Calculated properties

LaBi2O4I (P4/mmm, #123) was studied in r2SCAN, of the electrons alone, at long wavelengths, where its linear birefringence equals 0.246 and its refraction index equals 2.470. KCuH2 (R-3m) was studied in r2SCAN+rVV10, where its formation enthalpy equals 0.00 eV per atom. Within r2SCAN meta-GGA, TiOF2 (P4/mmm, #123) is found to have a computed bandgap of 2.58 eV. Experimentally, TiOF2 (cubic, Pm-3m) has a band gap of 2.97 eV (powder, UV-Vis diffuse reflectance). Within r2SCAN+rVV10, rhombohedral Bi2Te3 (R-3m) is found to have a lowest optical phonon frequency of 38 cm^-1 and a maximum phonon frequency ω_max at Γ (with NAC) of 146 cm^-1.